| crystal | space group | case | measured | functional | remark | calculated energy gap [eV] |
|---|---|---|---|---|---|---|
| Zn2OS | I-42d | - | ZnO0.5S0.5 (alloy): band gap = 2.6 eV (films by pulsed laser deposition and ALD) | PBEsol | - | 1.18 |
| chalcopyrite zinc germanium diarsenide | I-42d | - | band gap = 1.16 eV (thermal gap, extrapolated to 0 K, conductivity) | PBE0 | - | 1.62 |
| RbKAuAs | P21/m | - | - | HSE06 | - | 1.55 |
| BiIn2SbTe6 | Pm | - | - | TM | - | 0.16 |
| SrYCuS3 | Cmcm | - | - | HSEsol | - | 2.19 |
| Ag2CdVS2Te2 | Fmm2 | - | - | HSE06 | doubtful | 0.20 |
| Li3SO4F | P-43m | - | - | MS-B86bl | - | 6.95 |
| MgAlGaO4 | Imma | - | - | evGW0@r2SCAN | - | 6.41 |
| zinc metavanadate | Amm2 | at 4 GPa | ZnV2O6 (C2/m) at ambient pressure: band gap = 2.09 eV (powder, diffuse reflectance) | HSEsol | - | 3.17 |
| CsCd2 | Imma | - | - | HSEsol+SOC | - | 0.00 |
| Ba2Zn | C2/m | - | - | WC | - | 0.00 |
| ZnIn4P4Se | R3m | - | - | DD-r2SCANH+SOC | - | 1.45 |
| SrGa4S7 | C2/c | - | - | HSE06 | - | 2.89 |
| Sn4S3Se3Te2 | P3m1 | - | - | HISS | - | 0.00 |
| CrAl | Pm-3m | - | - | HSEsol | not the ground state | 0.00 |
| copper aluminum selenide | P42/m | - | CuAlSe2 (chalcopyrite, I-42d): band gap = 2.7 eV (298 K) | HSE06+D3(BJ) | - | 3.38 |